Te2SeSO8 [Cm, monoclinic] / B1WC / computed E_g 4.19 eV
Al3As2Sb [I-4m2, tetragonal], at 6 GPa / HSEsol / computed E_g 1.53 eV
wurtzite-stannite Ag2ZnSiS4, +1% biaxial strain in the (001) plane / B1WC / computed E_g 2.43 eV [experiment: unstrained Ag2ZnSiS4 (Pc): optical gap 3.28 eV]
manganese zinc telluride (MnZn3Te4) [P-42m, tetragonal], +1.6% biaxial strain in the (110) plane / WC / computed E_g 0.93 eV
Mg-Ag-Zn compound Mg2AgZn3 [R-3m, rhombohedral] / AM05 / computed E_g 0.00 eV
MgCdZnS3 [R3m], +2% uniaxial strain along [11-20], other dimensions held / r²SCAN / computed E_g 2.21 eV
Fe-Pb compound FePb2 [P4_2/mnm, tetragonal] / HSE06 (remark: not the ground state) / computed E_g 0.00 eV
Ge2Si [P-3m1, trigonal] / HSE06 / computed E_g 1.01 eV
CuAu-ordered GaAlN2 [P-4m2, tetragonal], +2.25% shear strain between [100] and [001] / DD-r²SCANH / computed E_g 4.74 eV
Al3BP3As [Pmm2, orthorhombic] / LDA / computed E_g 0.64 eV
MgHgSe2 [P3m1] / HSE06 / computed E_g 0.98 eV
PbSi7C8 [P-4m2] / HSE06 / computed E_g 1.45 eV
Li2SnGeSe3S [Cm, monoclinic], +0.8% biaxial strain in the (100) plane / r²SCAN / computed E_g 1.82 eV
In-Sn-Bi compound InSnBi [Cm, monoclinic] / HSE06 / computed E_g 0.00 eV
Sr2NaO2Br [R-3m, rhombohedral] / HSE06 / computed E_g 3.39 eV
famatinite Cu3SbS4 [I-42m], -1% uniaxial strain along [100] / r²SCAN / computed E_g 0.00 eV [experiment: unstrained Cu3SbS4 (famatinite, I-42m): band gap 0.74 eV (298 K)]
AlB2-type VB2, +4.5% shear strain between [0001] and [1-100] / GGA-PBEsol / computed E_g 0.00 eV [experiment: unstrained VB2 (P6/mmm): band gap 0 eV (a metal, no gap)]
In3GaAs3Sb [Pmm2, orthorhombic], on the lattice of In3GaP3Sb / HSE06 / computed E_g 0.51 eV
yttrium cobalt germanide (Y2CoGe3) [Cm, monoclinic] / PBEsol+DMFT / computed E_g 0.00 eV
Sc3SiTeSe [Imm2] / HSE06 / computed E_g 0.00 eV
V-Ta-Ru compound V3TaRu2 [P4/mmm, tetragonal] / r²SCAN / computed E_g 0.00 eV
scandium indium oxide (Sc3InO6) [P-3m1, trigonal] / evGW@r²SCAN / computed E_g 5.00 eV
Be4SeS3 [I4mm] / HSE06+D3 / computed E_g 4.13 eV
monoclinic wolframite-type CuWO4 [P2/c, monoclinic], +2% biaxial strain in the (010) plane / HSE06 (remark: not the ground state) / computed E_g 3.06 eV [experiment: unstrained CuWO4 (triclinic, wolframite-related, P-1): band gap 2.3 eV (300 K, optical absorption)]
indium aluminum phosphide (InAl4P5) [I-4, tetragonal] / HSE06 / computed E_g 2.35 eV
Fe-Co-Al compound FeCoAl2 [Fm-3m, cubic], at 15 GPa / HSE12 / computed E_g 0.00 eV
lanthanum scandium antimonide (LaScSb) [P4/nmm, tetragonal] / GGA-PBEsol / computed E_g 0.00 eV
TeSe3O8 [C2, monoclinic] / HSE06 / computed E_g 4.06 eV
RbPS3 [Immm, orthorhombic] / HSEsol / computed E_g 2.64 eV
La4O2Te3S [Cm, monoclinic] / GW (G₀W₀@r²SCAN) / computed E_g 1.36 eV
Ta-W-Ru compound Ta4WRu [P4/mmm, tetragonal] / GGA-PBEsol / computed E_g 0.00 eV
chalcopyrite ZnGeAs2, at 2 GPa / r²SCAN+rVV10 / computed E_g 0.84 eV [experiment: ZnGeAs2 (chalcopyrite, I-42d) at ambient pressure: band gap 1.15 eV (300 K)]